{"formula": "orthorhombic MoO2Cl2", "sg": "Pnma", "xc": "DFT-PBE", "volume per atom [Å³ per atom]": 24.4}
{"formula": "triclinic Ba2SeBr3", "sg": "P-1", "xc": "rev-vdW-DF2", "volume per atom [Å³ per atom]": 34.5}
{"formula": "tetragonal ReRbO4", "sg": "I4_1/a", "xc": "DFT (r2SCAN)", "volume per atom [Å³ per atom]": 18.8}
{"formula": "inverse perovskite BaLiH3", "xc": "DFT (r2SCAN)", "volume per atom [Å³ per atom]": 12.8}
{"formula": "orthorhombic Ni3Rb2Se4", "sg": "Fddd", "xc": "DFT (r2SCAN)", "volume per atom [Å³ per atom]": 24.9}
{"formula": "HfSe2S3", "sg": "Cmcm", "xc": "r²SCAN+rVV10", "volume per atom [Å³ per atom]": 23.1}
{"formula": "monoclinic PtNi2Mg4O8", "sg": "C2/m", "xc": "r²SCAN+U", "volume per atom [Å³ per atom]": 10.0}
{"formula": "orthorhombic Li5GeAs3", "sg": "Imm2", "xc": "DFT (r2SCAN)", "volume per atom [Å³ per atom]": 18.2}
{"formula": "tetragonal AgCsF2", "sg": "I4/mcm", "xc": "r²SCAN+rVV10", "volume per atom [Å³ per atom]": 20.9}
{"formula": "perovskite MnHgO3", "xc": "DFT (r2SCAN)", "volume per atom [Å³ per atom]": 10.6}
{"formula": "triclinic NbS3", "xc": "HSEsol", "volume per atom [Å³ per atom]": 19.2}
{"formula": "tetragonal Cd5I8Br2", "sg": "I-4", "xc": "DFT-PBE", "volume per atom [Å³ per atom]": 65.9}
{"formula": "rhombohedral BiMnBaH", "sg": "R-3m", "xc": "r²SCAN+rVV10", "volume per atom [Å³ per atom]": 27.7}
{"formula": "cubic SrKP", "sg": "F-43m", "xc": "DFT (r2SCAN)", "volume per atom [Å³ per atom]": 33.9}
{"formula": "Li11BiO8", "sg": "P-1", "xc": "DFT (r2SCAN)", "volume per atom [Å³ per atom]": 9.4}
{"formula": "CsTlF3", "sg": "Fm-3m", "xc": "DFT-PBE", "volume per atom [Å³ per atom]": 23.2}
{"formula": "parkerite (Bi2Ni3S2)", "xc": "DFT (r2SCAN)", "volume per atom [Å³ per atom]": 18.4, "lab value": "volume 18.28 Å³/atom (diffraction)"}
{"formula": "tetragonal VU2N4", "sg": "I4/mmm", "case": "spin-restricted", "xc": "DFT (r2SCAN)", "volume per atom [Å³ per atom]": 12.1}
{"formula": "trigonal TiLiTe2", "sg": "P-3m1", "xc": "DFT-PBE", "volume per atom [Å³ per atom]": 23.6}
{"formula": "orthorhombic V2CsO5", "sg": "Pna2_1", "xc": "r²SCAN+U", "volume per atom [Å³ per atom]": 15.7, "lab value": "V2CsO5 (P21/c): volume 16.89 Å³/atom (diffraction)"}
{"formula": "trigonal TaZrS3", "sg": "P-31m", "xc": "DFT-PBE", "volume per atom [Å³ per atom]": 20.4}
{"formula": "tetragonal HgKO", "sg": "I4/mmm", "xc": "r²SCAN+rVV10", "volume per atom [Å³ per atom]": 23.3}
{"formula": "MoAl5", "sg": "R-3c", "xc": "DFT (r2SCAN)", "volume per atom [Å³ per atom]": 15.2, "lab value": "volume 15.47 Å³/atom (diffraction)"}
{"formula": "hexagonal ZnGdSi", "sg": "P6_3/mmc", "xc": "DFT-PBE", "volume per atom [Å³ per atom]": 20.2}